Formula	Space group	Case	Method	Remark	Result	observed
FrLaO2	R3m	-	HSE06	-	ΔHf -2.51 eV/atom	-
cryolite (Na3AlF6)	-	-	r2SCAN+rVV10	without LO-TO splitting	highest Γ-point phonon frequency 633 cm⁻¹	highest zone-centre phonon = 608 cm⁻¹ (powder, 295 K, ATR infrared)
CaBeB2O5	C2	-	r2SCAN+rVV10	-	V/N 9.6 A^3/atom	CaBeB2O5 (P21/c): volume = 9.16 Å³/atom (diffraction)
BaPt2	Fd-3m	-	PBEsol	-	ρ(300 K) for 8 nm × 8 nm wire 50.4 uOhm cm	-
CsScI4	I-4	-	r2SCAN+rVV10	-	maximum zone-center phonon frequency without the nonanalytic correction 270 cm⁻¹; position of the strongest Raman peak between 120 and 400 cm⁻¹ 139 cm⁻¹; Raman scattering efficiency of the strongest peak in the 120–400 cm⁻¹ range 432.4 10⁻⁹ per cm and steradian; Raman efficiency summed over all non-longitudinal modes between 120 and 400 cm⁻¹ 449.9 10⁻⁹ per cm and steradian; fraction of the full spectrum's integrated Raman intensity due to the strongest line from 120 to 400 cm⁻¹ 32 %	-
Nb3ReRu2	P-3m1	-	r²SCAN	-	ΔHf -0.27 eV/atom	-
SrZnOTe	R3m	-	LDA	-	V/N 21.9 A^3/atom	-
Nb2PTe2	R-3m	-	r2SCAN+rVV10	-	spin polarization of the current (negative for minority spin) 0.0 %; rms Fermi velocity 5.07 10⁵ m/s; smallest principal plasma frequency 1.26 eV; resistivity–MFP product 21.9 10⁻¹⁶ Ω m²; ρ0λ along the optimal transport axis 15.3 10⁻¹⁶ Ω m²; resistivity scaling figure of merit ρ0 × λ (worst axis) 170.3 10⁻¹⁶ Ω m²	-
CsYZnSe3	Cmcm	-	r²SCAN	-	electronic dielectric constant 5.04	-
Na2Li3Hg2Bi5	I4mm	-	r2SCAN+rVV10	-	reflectance difference between polarizations at 633 nm 62 points	-
Cs3Mn2GeCl9	P-3m1	-	r2SCAN+rVV10	-	mass per unit volume 3.69 g/cm³; energy above the convex hull of competing phases 15 meV atom⁻¹; cohesive energy of the solid 3.55 eV/atom	-
RbLi2P	Pmmn	-	LDA	-	TD-DFT optical penetration depth δp at λ = 30.4 nm 84.5 nm; TD-DFT optical penetration depth δp at λ = 58.4 nm 20.0 nm; TDDFT reflectance at 30.4 nm 0.20 %; TDDFT reflectance at 58.4 nm 1.8 %; α⁻¹(30.4 nm)/α⁻¹(58.4 nm) 4.2	-
Na3LiTi2O6	P3_112	-	HSE06	-	theoretical band gap Eg 4.96 eV	-
Ac2O2Te	I4/mmm	-	r2SCAN+rVV10	-	mass per unit volume 8.38 g/cm³; energy above the convex hull of competing phases -244 meV atom⁻¹; cohesive energy of the solid 6.50 eV/atom	-
Li2BeH4	Pmn2_1	-	r2SCAN, of the electrons alone, at long wavelengths	-	index of refraction (n) 1.673; double refraction 0.036	-
NiPt3Be2	Cmcm	-	r²SCAN	-	largest local moment 0.69 Bohr magnetons; magnetisation μ0M 0.00 T; absolute value of the spin polarization at EF 0.0 %; min(E_non-FM) − EFM -11.8 meV per magnetic atom	-
CuZnP	F-43m	-	HSE06	-	V/N 15.3 A^3/atom	-
CuNi3O4	Cmmm	-	r²SCAN	-	ΔHf -1.03 eV/atom	-
CsHfIO6	P312	-	r2SCAN+rVV10	-	V/N 18.4 A^3/atom	-
cubic antiperovskite Mg3AsN	-	-	r2SCAN+rVV10	without LO-TO splitting	highest Γ-point phonon frequency 567 cm⁻¹	-
AuZrTe5	Cmcm	-	r2SCAN+rVV10	-	ΔHf -0.49 eV/atom	-
ScTiN2	P4/nmm	-	r²SCAN	-	net magnetic moment μ 0.00 Bohr magnetons per atom	-
YNbO4	P2/c	-	r²SCAN	-	V/N 12.2 A^3/atom	YNbO4 (C2/c): volume = 12.22 Å³/atom (diffraction)
YZnPS	P3m1	-	r²SCAN	-	mass per unit volume 4.20 g/cm³; cohesive energy of the solid 4.42 eV/atom	-
Be2PdS3	P4_2/mmc	-	r²SCAN	-	ΔHf -0.95 eV/atom	-
CsNbN2	I-42d	-	r²SCAN	-	ΔHf -1.01 eV/atom	-
Li2TiCu	P4/nmm	-	r²SCAN	-	net magnetic moment μ 0.00 Bohr magnetons per atom	-
K2Na2BeP2	R-3m	gap: HSE06, wavelength: 589, thickness: 500	r2SCAN with independent particles and HSE06's gap, where absorption reaches 1 per μm	-	photon energy at α = 1 × 10⁴ cm⁻¹ 2.27 eV	-
YPt	Cmcm	-	r²SCAN	-	V/N 22.1 A^3/atom	-
AuBe5-type ZrCu5	-	-	r²SCAN	-	volume-normalized absorption cross-section of a small spherical particle in water, averaged over λ = 700–1350 nm 4.2 μm² per μm³; volume-normalized absorption cross-section of a small spherical particle in water, averaged over λ = 400–700 nm 16.3 μm² per μm³	-
TiReMn	P-3m1	-	r²SCAN	-	ΔHf -0.22 eV/atom	-
CuNH2	P21/m	-	r2SCAN+rVV10	-	net magnetic moment μ 0.00 Bohr magnetons per atom	-